{"compound": "RbMgScN2", "space_group": "P-4m2", "method": "MACE-MPA-0 (machine-learned potential)", "heat of formation [eV atom⁻¹]": -0.80}
{"compound": "La4HfZr2O12 (lanthanum hafnium zirconium oxide)", "space_group": "R-3, #148", "method": "PBEsol", "effective mass of electrons [mₑ]": 1.39}
{"compound": "CaHfO3 (calcium hafnate)", "space_group": "Pm-3m, #221", "system": "fixed SrHfO3 cell", "method": "HSE06@PBE", "calculated E_g [eV]": 5.20}
{"compound": "GeSi3", "space_group": "P2/m, #10", "system": "-1% uniaxial strain parallel to [100]", "method": "GLLB-SC", "direction-averaged hole mass m_h (harmonic mean) [mₑ]": 0.226}
{"compound": "NiO (nickel(II) oxide)", "system": "2D form, +1.6% in-plane uniaxial strain perpendicular to the shortest lattice vector", "method": "PBE", "work function [eV]": 4.93}
{"compound": "Nb2Mo2S5Se3", "system": "2D form, under an in-plane biaxial strain of +1%", "method": "LDA", "electronic density of states near the Fermi level (within about 0.2 eV) [states/eV per atom]": 0.550}
{"compound": "RbCuTiN2 (rubidium copper titanium nitride)", "space_group": "P-4m2, #115", "system": "[100] axis strained by +3%, remaining dimensions unchanged", "method": "PBEsol", "effective mass of electrons [mₑ]": 0.42}
{"compound": "Bi2Sb2Se3Te3", "space_group": "C2/m", "method": "PBEsol", "unit-cell parameter a [Å]": 19.97, "cell length b [Å]": 4.199, "unit cell dimension c [Å]": 7.241, "D_calc [g/cc]": 7.055, "average nearest-neighbor distance [Å]": 2.890, "cell angle beta (conventional cell) [°]": 96.59}
{"compound": "TcO2 (technetium dioxide)", "space_group": "Fm-3m, #225", "method": "MACE-MPA-0 (machine-learned potential)", "V/N [Å³/atom]": 10.1}
{"compound": "HfTiO4 (hafnium titanate)", "space_group": "P21/m, #11", "method": "PBE", "effective mass of electrons [mₑ]": 1.45}
{"compound": "HfZrTi2Si8 (hafnium zirconium titanium silicide)", "space_group": "Amm2, #38", "system": "under biaxial strain of +2% in the (001) plane, other dimensions fixed", "method": "r2SCAN", "electronic density of states near the Fermi level (within about 0.4 eV) [states/eV per atom]": 0.265, "strain energy E_s [meV per atom]": 13.72, "mean biaxial stress (tension positive) [GPa]": 6.846}
{"compound": "auricupride (Cu3Au)", "measured": "C44 66.3 GPa (fcc, single crystal, ordered), Debye temperature 285 K (calorimetric, ordered)", "method": "PBEsol", "single-crystal elastic constant C44 [GPa]": 80.13, "Poisson's ratio (Voigt–Reuss–Hill average)": 0.352, "aggregate compressional wave velocity V_P [km s⁻¹]": 4.425, "polycrystalline transverse sound velocity [km s⁻¹]": 2.116, "Debye temperature Θ_D from the average sound velocity [K]": 302.8}
{"compound": "Mg-Pd-Zn compound Mg4PdZn", "space_group": "C2/m, #12", "system": "+1% uniaxial strain parallel to [010]", "method": "PBE", "longest Pd–neighbour distance in the first coordination sphere [Å]": 2.773}
{"compound": "Na14Ni2O9 (sodium nickel oxide)", "space_group": "P-3, #147", "method": "r2SCAN", "calculated band gap on the k-point mesh, which may exceed the true gap (0 if below 0.1 eV) [eV]": 0.00}
{"compound": "In2AlP3 (indium aluminum phosphide)", "space_group": "P-3m1, #164", "method": "LDA", "heat of formation [eV atom⁻¹]": -0.14}
{"compound": "CsCr2P2 (cesium chromium phosphide)", "space_group": "I4/mmm, #139", "method": "r2SCAN", "remark": "without LO-TO splitting", "highest-frequency Γ mode without LO–TO splitting [cm-1]": 374}
{"compound": "Sr2ZrNbO6 (strontium zirconium niobium oxide)", "space_group": "P4/mmm, #123", "system": "initial space group P4/mmm", "method": "r2SCAN", "calculated E_g [eV]": 0.00}
{"compound": "LiCuS (lithium copper sulfide)", "space_group": "F-43m, #216", "method": "PBEsol+D3(BJ)", "heat of formation [eV atom⁻¹]": -0.83}
{"compound": "ScGaAl2Sb4 (scandium gallium aluminum antimonide)", "space_group": "P4/mmm, #123", "method": "PBE", "electronic density of states near the Fermi level (within about 0.2 eV) [states/eV per atom]": 0.504}
{"compound": "Ge3SnTi2O9", "space_group": "P4/mmm, #123", "method": "PBE", "D_calc [g/cc]": 5.217, "average nearest-neighbor distance [Å]": 2.098, "unit-cell parameter a [Å]": 3.948, "unit cell dimension c [Å]": 11.77, "mean Ge-site bond distance (CN = 12) [Å]": 2.787}
{"compound": "Mg3Zn5O8 (magnesium zinc oxide)", "space_group": "Pm, #6", "system": "+2% uniaxial strain parallel to [001]", "method": "PBEsol", "effective mass of electrons [mₑ]": 0.23}
{"compound": "HfTi3O8 (hafnium titanium oxide)", "space_group": "C222, #21", "system": "ε_biax = -1.5% in the (100) plane", "method": "LAK", "calculated smallest direct gap [eV]": 2.813}
{"compound": "ScSbSeTe2", "system": "sheet", "method": "PBE", "average nearest-neighbor distance [Å]": 2.782, "thickness between the outermost atoms [Å]": 6.953, "unit-cell parameter a [Å]": 4.079, "cell length b [Å]": 7.421, "mean Sc-site bond distance (CN = 6) [Å]": 2.860}
{"compound": "BiTaC2", "space_group": "P3m1", "method": "optB88-vdW", "electronic density of states near the Fermi level (within about 0.2 eV) [states/eV per atom]": 0.352}
{"compound": "ReNCl4 (rhenium nitride tetrachloride)", "space_group": "I4, #79", "system": "+2.4% uniaxial strain parallel to [001]", "method": "r2SCAN+rVV10", "V/N [Å³/atom]": 22.7}
{"compound": "LaAgO3 (lanthanum silver oxide)", "space_group": "P63cm, #185", "method": "MACE-MPA-0 (machine-learned potential)", "remark": "doubtful", "softest optical mode frequency at q = 0 (negative if unstable) [cm-1]": -180.8}
{"compound": "HfZrTi2Si4", "space_group": "Pm", "method": "PBEsol", "V/N [Å³/atom]": 15.8}
{"compound": "rhombohedral bismuth", "space_group": "R-3m, #166", "measured": "volume 35.07 Å³/atom (78 K, diffraction)", "method": "r2SCAN", "V/N [Å³/atom]": 36.7}
{"compound": "ScInN2 (scandium indium nitride)", "space_group": "Pm, #6", "method": "LDA (VWN)", "effective mass of electrons [mₑ]": 0.37}
{"compound": "Ge2PBr", "system": "2D form, under an in-plane biaxial strain of +1.2%", "method": "HSE06", "electron affinity χ [eV]": 4.27}
{"compound": "WMoSe4", "system": "sheet, -0.5% biaxial strain in its plane", "method": "HSE06", "electron affinity χ [eV]": 3.48}
{"compound": "Sb2Se3 (antimony triselenide)", "system": "2D form, uniaxial ε = +2% along the shortest lattice translation", "method": "PBEsol", "unit-cell parameter a [Å]": 4.050, "cell length b [Å]": 9.828, "average nearest-neighbor distance [Å]": 2.701, "thickness between the outermost atoms [Å]": 6.020, "smallest first-neighbour distance of antimony [Å]": 2.618, "longest Sb–neighbour distance in the first coordination sphere [Å]": 2.987}